DFT results

| crystal | space group | system | expt. | functional | remark | net magnetic moment μ [μ_B/atom] |
|---|---|---|---|---|---|---|
| intermetallic MnAl | Pm-3m | - | - | LDA | - | 0.9 |
| magnesium molybdenum fluoride (MgMoF6) | P6_3/mmc | - | - | HSE06 | - | 0.2 |
| bismuth thallium iron oxide (BiTl2FeO6) | R3 | - | - | r2SCAN+rVV10 | not the ground state | 0.5 |
| vanadium tin selenide (V2Sn3Se10) | P-3m1 | at 2 GPa | - | HLE17 | - | 0.1 |
| intermetallic Nb2CoAl4 | Cm | spins alternating (010) planes | - | PBEsol | - | 0.0 |
| cesium osmium fluoride (CsOsF6) | R-3m | +1% uniaxial strain along [1-100], other dimensions held | - | DD-RSH-CAM | - | 0.4 |
| FeCuSbAsO6 | R3 | - | - | r²SCAN | - | 0.3 |
| intermetallic IrCo2Ni8 | C2/m | -2% uniaxial strain along [010] | - | PBEsol | - | 0.8 |
| VPtS2Te2 | P2/m | - | - | vdW-DF-cx | - | 0.2 |
| intermetallic MnFeNi2 | Pmmm | +1.5% uniaxial strain along [001] | - | PBEsol | not the ground state | 1.2 |
| intermetallic Mn4NiIr3 | I4/mmm | - | - | r²SCAN | - | 2.1 |
| Cu3Au-type PtNi3 | - | - | saturation moment per atom 0.415 μB (Cu3Au type, 0 K, ordered state) | PBEsol | - | 0.6 |
| L10 NiFe | - | +2.4% uniaxial strain along [001] | unstrained Fe0.5Ni0.5 (alloy, Fm-3m): saturation moment per atom 1.65 μB (magnetisation) | PBEsol | - | 1.6 |
| iron cobalt platinum nitride (FeCo2PtN) | P4/mmm | +2% biaxial strain in the (001) plane, other dimensions held | - | PBEsol | - | 1.2 |
| intermetallic TaNbRuCo3 | R3m | - | - | r²SCAN | doubtful | 0.8 |
| intermetallic CoFe5 | Amm2 | +0.8% uniaxial strain along [100] | - | PBEsol | doubtful | 0.1 |